Calculated properties

KBaP [F-43m] by PET-OMat-S (machine-learned potential) → atomic volume 37.8 Å³/atom
Y2CdAg [Fm-3m] by r2SCAN meta-GGA → atomic volume 25.0 Å³/atom
tetragonal GeSiC [I4̄m2, no. 119] by PET-OMat-S (machine-learned potential) → atomic volume 14.2 Å³/atom
tetragonal Pt₄CoNi [P4/nmm, no. 129], superlattice with 2/2 periodicity by r2SCAN meta-GGA → atomic volume 13.9 Å³/atom
TlKS [Pnma] by PET-OMat-S (machine-learned potential) → atomic volume 32.3 Å³/atom
Sn3Se [Pmm2] by SevenNet-0 (machine-learned potential) → atomic volume 29.0 Å³/atom
rhombohedral ordered PbSe₀.₅S₀.₅ [R3̄m, no. 166], superlattice with 2/2 periodicity by DFT (PBEsol) → atomic volume 26.9 Å³/atom
rhombohedral GaAlO₃ [R3c, no. 161] by DFT (PBEsol) → atomic volume 9.1 Å³/atom
Cd2SeS [P3m1], 3 + 3 superlattice by r2SCAN meta-GGA → atomic volume 27.2 Å³/atom
monoclinic Co₄NiPt [P2₁/m, no. 11], superlattice with 4/4 periodicity by DFT (PBEsol) → atomic volume 11.3 Å³/atom
tetragonal ordered Sn₀.₁₂₅Ge₀.₁₂₅Si₀.₇₅ [I4̄, no. 82], superlattice with 1/1 periodicity by SCAN → atomic volume 21.9 Å³/atom
tetragonal LuSe₂ [P4/nmm, no. 129] by PET-OMat-S (machine-learned potential) → atomic volume 21.9 Å³/atom
MgZnO2 [P3m1], 2 + 2 superlattice by DFT-LDA → atomic volume 11.6 Å³/atom
tetragonal AgHfZrPd [P4mm, no. 99] by r2SCAN meta-GGA → atomic volume 19.0 Å³/atom
tetragonal SnWO₄ (stannous tungstate) [I4₁md, no. 109] by CHGNet 0.3.0 (machine-learned potential) → atomic volume 12.6 Å³/atom; vs experimental value: SnWO4 (Pnna): volume 13.65 Å³/atom (diffraction)
tetragonal CrCoCuIn [P4/mmm, no. 123], superlattice with 2/2 periodicity by DFT (PBEsol) → atomic volume 13.5 Å³/atom